First-principles data

According to r2SCAN+D3(BJ), C2N2S [Pbca] (+2% biaxial strain in the (100) plane) has a calculated direct band gap of 4.027 eV.
According to LDA, orthorhombic Pt₅PdFe₃Mn [Pmm2] (lattice fixed to that of MnFe₃PdNi₅) (remark: doubtful) has a near-Fermi-level density of states (DOS, window half-width ≈ 0.2 eV) of 1.107 states/eV per atom, a spin polarization P close to the Fermi level of 4.89 % and a maximum spin magnetic moment on a single atom of 1.855 μ_B.
In experiments on SnTe (Fm-3m), the volume is 31.45 Å³/atom (diffraction). At the r2SCAN-L level, hexagonal tin telluride (SnTe) [P6₃/mmc] shows a volume per atom of 33 Å3/atom.
At the PBEsol level, orthorhombic HgCd₂Se₃ [Imm2] shows a bulk elastic modulus of 52 GPa.
According to rVV10, tetragonal Sn₃CdO₄ [I4mm] has an electron effective mass m* of 0.88 m0.
According to PBE+U, CuMn2Co3O8 [R-3m] has a unit cell dimension a of 5.841 Å and a cell length c of 14.58 Å.
According to rSCAN, A15 trimolybdenum silicide (-4.5% strain along [001], no Poisson relaxation) (remark: doubtful) has a near-Fermi-level density of states (DOS, window half-width ≈ 0.2 eV) of 0.459 states/eV per atom.
According to r2SCAN, rhombohedral HgMn₂C [R-3m] has a near-Fermi-level density of states (DOS, window half-width ≈ 0.2 eV) of 0.396 states/eV per atom, a mean Fermi velocity ⟨vF⟩ of 4.561 10⁵ m/s, a spin polarization P close to the Fermi level of -21.22 % and a maximum spin magnetic moment on a single atom of 2.938 μ_B.
When TiO2 (P42/mnm) is measured, the band gap is 3.1 eV (rutile, nominal reported gap). At the LDA level, rutile TiO2 [P42/mnm] shows a calculated bandgap of 1.8 eV.
According to mTASK, trigonal AlGa₃Se₂S₂ [P3m1] has a hole effective mass (harmonic mean over directions) of 0.719 m0.
Measurements on unstrained SiC (4H, P63mc) find a hole mass of 1 m_e (300 K). At the mBEEF level, 87R-silicon carbide (+2.4% biaxial (0001) strain at constant perpendicular cell length) (remark: doubtful: the result may have an error that comes from the set-up or the analysis) shows a hole effective mass (harmonic mean over directions) of 0.536 m0.
According to LDA, orthorhombic Al₂Cu₂AgPt₃ [Pmmm] has a formation energy from the elements of -0.6 eV/atom.
At the optB88-vdW level, monoclinic Mo₃VS₇Se [Cm] (-3% strain along [001], no Poisson relaxation) shows a calculated bandgap of 0.0 eV.
As measured, C6H10F6N2Si (P2/c) at ambient pressure has a volume of 9.40 Å³/atom (100 K, diffraction). At the HSE06+D3 level, monoclinic C₆H₁₀F₆N₂Si [P2/c] (at a pressure of 4 GPa) shows a volume per atom of 8 Å3/atom.
According to BLYP, trigonal NiPdCs₂H₆ [P-3m1] (remark: doubtful: it includes the strain energy of another functional's geometry) has a formation energy from the elements of -0.2 eV/atom.
At the LDA level, trigonal Al₉Cu₄Ir₂ [P-3m1] shows a calculated bandgap of 0.0 eV.
According to r2SCAN, rhombohedral W₃Cr₃Ge₂ [R32] has a volumetric mass density of 13.03 g/cm^3, a mean nearest-neighbour distance of 2.441 Å, a unit cell dimension a of 6.758 Å, a cell length c of 8.246 Å and a ⟨d⟩ from the W site to its 14 NNs of 2.777 Å.
According to PBEsol, HfZrMo4O16 [C2] (at 5 GPa) has a hole effective mass (harmonic mean over directions) of 1.832 m0.
According to HSE06, rhombohedral GaY₂Sc₂As₅ [R-3m] has a calculated bandgap of 0.0 eV.
According to r2SCAN, tetragonal SnAl₂Se [I-42d] (remark: doubtful) has a hole effective mass (harmonic mean over directions) of 0.493 m0.
In the lab, unstrained UBa2P2O10 (C2/m) shows a volume of 15.35 Å³/atom (293 K, diffraction). According to PET-MAD-S 1.6 (machine-learned potential), monoclinic UBa₂P₂O₁₀ [C2/m] (+2.25% equibiaxial strain in (100)) has a volume per atom of 16 Å3/atom.
According to evGW0@r2SCAN, GeH8 [I-4m2] (at 1 GPa) has a calculated bandgap of 10.5 eV.
According to GW (G0W0@PBE), In5GaP6 [P3m1] has a calculated bandgap of 1.1 eV.
At the AM05 level, V2CoNiSi2 [P-4m2] (remark: doubtful) shows a net spin moment of 0.0 Bohr magnetons per atom.